DFT results

PBEsol predicts that Sc3SiS2 (Immm) has a V/N of 18.0 A^3/atom.
rev-vdW-DF2 gives NbV2S2Se4 (P3m1) (FM spin arrangement) a V/N of 20.3 A^3/atom.
SOGGA predicts that Sr2IrO4 (I4/mmm) (at 15 GPa) has a V/N of 12.5 A^3/atom. As measured, Sr2IrO4 (I41/acd) at ambient pressure has a volume of 13.89 Å³/atom (diffraction).
PBEsol predicts that the Ti-Co-Ni-Al compound TiCoNiAl (P4/nmm) has a V/N of 12.3 A^3/atom.
r2SCAN gives NiCoGe (nickel cobalt germanide) (I4mm) (remark: doubtful) a V/N of 11.6 A^3/atom.
r2SCAN gives In4PAsSb2 (Aem2) a V/N of 30.9 A^3/atom.
r2SCAN gives Cd4Hg2SeSTe4 (C222) ((001) in-plane biaxial strain of -0.5%) a V/N of 32.4 A^3/atom.
MACE-MPA-0 (machine-learned potential) predicts that CaSc2Ni (P4/mmm) has a V/N of 23.4 A^3/atom.
HSEsol predicts that the Ti-Au compound TiAu4 (I4/m) has a V/N of 16.4 A^3/atom.
r2SCAN gives the Hf-Zr-Ag compound HfZrAg (P4/mmm) a V/N of 20.8 A^3/atom.
PET-MAD-S 1.6 (machine-learned potential) predicts that Ti2V2C3 (titanium vanadium carbide) (C2/m) has a V/N of 10.8 A^3/atom.
HSE06 gives LiTiIrSi (lithium titanium iridium silicide) (F-43m) a V/N of 13.0 A^3/atom.
N12-SX gives BaHgAsF (P4/nmm) (at 3 GPa) a V/N of 22.1 A^3/atom.
r2SCAN predicts that Ta2Au2C (tantalum gold carbide) (R-3m) has a V/N of 15.4 A^3/atom.
r2SCAN gives GaAl2As3 (gallium aluminum arsenide) (P3m1) ((0001) in-plane biaxial strain of +2.4%) a V/N of 23.7 A^3/atom.
PET-OMat-S (machine-learned potential) gives the Ir-Zn-Al-Ga compound Ir6Zn3Al2Ga (Cmmm) a V/N of 13.9 A^3/atom.
r2SCAN gives BiPb2TaO6 (bismuth lead tantalum oxide) (I4/m) a V/N of 15.0 A^3/atom.
r2SCAN+D3(BJ) predicts that C8H7Cl4N2O2 (P21/m) (at 1.5 GPa) has a V/N of 10.8 A^3/atom. Experiment gives C8H7Cl4N2O2 (P21/m) at ambient pressure a volume of 11.99 Å³/atom (100 K, diffraction).
PBEsol gives the Sr-Ag-Au-Bi compound Sr2AgAuBi2 (P-4m2) (+2% [100] uniaxial strain) a V/N of 29.6 A^3/atom.
r2SCAN predicts that MgCd4S2Se3 (R3m) has a V/N of 26.9 A^3/atom.
r2SCAN gives NaPtO6I (P312) a V/N of 13.0 A^3/atom.
r2SCAN gives the La-Zr-Pd compound LaZrPd6 (P4/mmm) (+1.5% [100] uniaxial strain) a V/N of 17.4 A^3/atom.
PBEsol gives orthorhombic NiGe (Pnma) a V/N of 13.1 A^3/atom. In experiments on it, the volume is 13.40 Å³/atom (diffraction).
r2SCAN predicts that Cs2PbCrCl6 (cesium lead chromium chloride) (Fm-3m) (FM spin arrangement) has a V/N of 30.3 A^3/atom.
PBEsol predicts that the Ni-Fe compound Ni3Fe (Pmmn) ((001) in-plane biaxial strain of -2%) has a V/N of 10.3 A^3/atom. When unstrained Ni3Fe (Pm-3m) is measured, the volume is 11.14 Å³/atom (diffraction).
r2SCAN gives the Ca-Ag-Cu-Ni compound Ca2Ag2CuNi7 (Pm) a V/N of 13.9 A^3/atom.
PBEsol predicts that Ti2NbCo4Ge4 (Immm) (-0.75% biaxial strain in the (010) plane) has a V/N of 13.2 A^3/atom.
r2SCAN+D3(BJ) gives Zr2PtS6 (zirconium platinum sulfide) (P-3m1) a V/N of 21.2 A^3/atom.
PET-OMAD-S (machine-learned potential) predicts that PdAu3Ga6 (P3m1) (at 16 GPa) has a V/N of 16.0 A^3/atom.
r2SCAN gives indium(III) arsenide (P63/mmc) a V/N of 23.3 A^3/atom. In experiments on InAs (F-43m), the volume is 27.79 Å³/atom (diffraction).
PET-OMat-S (machine-learned potential) predicts that Zn4O3S (I-42m) has a V/N of 14.0 A^3/atom.
PBEsol predicts that the La-Co-Ni-Bi compound La9Co2NiBi3 (P-3m1) (-2.4% [1-100] uniaxial strain) has a V/N of 29.0 A^3/atom.